{"formula": "Cs3Nb2AsSe11", "sg": "Cc", "case": "on the r2SCAN+rVV10 structure", "xc": "LC-ωPBE", "calculated direct band gap [eV]": 6.63}
{"formula": "beryllonite (sodium beryllium phosphate)", "xc": "HSE06", "calculated direct band gap [eV]": 7.59}
{"formula": "orthorhombic KAg11V4O16", "sg": "Pbca, no. 61", "xc": "BLYP", "remark": "it relaxed far from the starting structure", "calculated direct band gap [eV]": 1.23}
{"formula": "PbVO3Cl", "sg": "Pnma", "xc": "PBE0", "calculated direct band gap [eV]": 4.29, "experiment": "band gap 2.25 eV (powder, diffuse reflectance)"}
{"formula": "monoclinic Tl2TeI6", "sg": "P21/c, no. 14", "xc": "r2SCAN0", "calculated direct band gap [eV]": 3.15, "experiment": "optical gap 1.47 eV (optical)"}
{"formula": "tetragonal Sr2ZnSn2OS6", "sg": "P-421m, no. 113", "xc": "B3LYP", "calculated direct band gap [eV]": 3.35, "experiment": "band gap 3.52 eV"}
{"formula": "rhombohedral boron subphosphide (B6P)", "sg": "R-3m, no. 166", "xc": "B3LYP", "calculated direct band gap [eV]": 4.09}
{"formula": "orthorhombic vanadium(III) oxychloride (VOCl)", "sg": "Pmmn, no. 59", "case": "on the r2SCAN+U+rVV10 structure", "xc": "LC-ωPBE", "calculated direct band gap [eV]": 8.98, "experiment": "band gap 2.0 eV (bulk)"}
{"formula": "double perovskite Ca2AlTaO6", "xc": "HSE06, corrected for spin-orbit coupling", "calculated direct band gap [eV]": 5.92}
{"formula": "2H-molybdenum diselenide", "xc": "HSE06+D3", "calculated direct band gap [eV]": 2.01, "experiment": "smallest direct gap 1.57 eV (300 K, A exciton transition energy, exciton binding not added)"}
{"formula": "pseudobrookite-type magnesium dititanate", "xc": "B3LYP", "calculated direct band gap [eV]": 4.79, "experiment": "band gap 3.6 eV (298 K)"}
{"formula": "monoclinic Na6Si3OS8", "sg": "P21/c, no. 14", "case": "on the r2SCAN structure", "xc": "an optimally tuned hybrid", "calculated direct band gap [eV]": 6.12}
{"formula": "KB3O5", "sg": "P21/c", "xc": "r2SCAN+D3", "calculated direct band gap [eV]": 5.95}
{"formula": "beta-lithium gallate", "case": "on the r2SCAN structure", "xc": "DD-RSH-CAM with spin-orbit coupling", "calculated direct band gap [eV]": 7.16, "experiment": "band gap 5.6 eV (orthorhombic)"}
{"formula": "scheelite-type BaWO4", "sg": "I41/a", "xc": "r2SCAN", "calculated direct band gap [eV]": 5.27}
{"formula": "β-cadmium tellurite", "xc": "r2SCAN0", "calculated direct band gap [eV]": 5.00}
{"formula": "paratellurite (tellurium dioxide)", "xc": "MS2", "calculated direct band gap [eV]": 3.19, "experiment": "smallest direct gap 3.79 eV (alpha-TeO2 (paratellurite), powder, diffuse reflectance spectroscopy)"}
{"formula": "monoclinic lithium trihydrogen selenite (Li(H2SeO3)(HSeO3))", "sg": "Pc, no. 7", "xc": "LAK", "calculated direct band gap [eV]": 4.88, "experiment": "optical gap 4.9 eV (single crystal, 293 K, optical absorption edge)"}
{"formula": "tetragonal neodymium vanadate (NdVO4)", "sg": "I41/amd, no. 141", "case": "on the r2SCAN structure", "xc": "HISS", "remark": "4f levels left out", "calculated direct band gap [eV]": 5.23, "experiment": "optical gap 3.72 eV (zircon, single crystal, 298 K, UV-vis absorption)"}
{"formula": "orthorhombic BaLa2In2S7", "sg": "Pbam, no. 55", "xc": "r2SCANh", "calculated direct band gap [eV]": 2.35}
{"formula": "MoF5", "sg": "C2/m", "xc": "r2SCANh", "calculated direct band gap [eV]": 1.93}
{"formula": "rock-salt silver chloride", "sg": "Fm-3m, no. 225", "case": "on the r2SCAN structure", "xc": "r2SCANh", "calculated direct band gap [eV]": 4.39, "experiment": "smallest direct gap 5.15 eV (single crystal, direct transition at zone centre)"}
{"formula": "TlBiS2", "sg": "R-3m", "case": "on the r2SCAN+rVV10 structure", "xc": "DD-r2SCANH", "calculated direct band gap [eV]": 0.92, "experiment": "band gap 0.4 eV"}
{"formula": "matlockite-type SrClF", "sg": "P4/nmm", "xc": "revPBE+D3", "calculated direct band gap [eV]": 6.04}
{"formula": "orthorhombic Ba3Ho2P4S16", "sg": "Pbcn, no. 60", "xc": "PBE0", "remark": "4f levels left out", "calculated direct band gap [eV]": 4.20}
{"formula": "Ta3N5", "sg": "Cmcm", "case": "on the r2SCAN structure", "xc": "r2SCAN0", "calculated direct band gap [eV]": 3.41}
{"formula": "α-rhodium(III) oxide", "case": "on the r2SCAN structure", "xc": "QSGW with the vertex", "calculated direct band gap [eV]": 2.25, "experiment": "Rh2O3 (III, Pbca): band gap 1.2 eV"}
{"formula": "orthorhombic iron oxychloride (FeOCl)", "sg": "Pmmn, no. 59", "xc": "PBE+U", "calculated direct band gap [eV]": 1.92}
{"formula": "monoclinic samarium niobate (SmNbO4)", "sg": "C2/c, no. 15", "xc": "PBE0", "remark": "4f levels left out", "calculated direct band gap [eV]": 6.17, "experiment": "band gap 4.95 eV (monoclinic fergusonite, powder, UV-vis diffuse reflectance)"}
{"formula": "δ-yttrium sulfide", "xc": "BEEF-vdW", "calculated direct band gap [eV]": 1.68, "experiment": "band gap 2.58 eV (monoclinic)"}
{"formula": "farringtonite magnesium phosphate", "xc": "PBE0", "calculated direct band gap [eV]": 7.88}
{"formula": "monoclinic hafnium oxide", "sg": "P21/c, no. 14", "xc": "B3LYP", "calculated direct band gap [eV]": 6.09, "experiment": "smallest direct gap 5.61 eV (monoclinic, powder, 300 K, diffuse reflectance)"}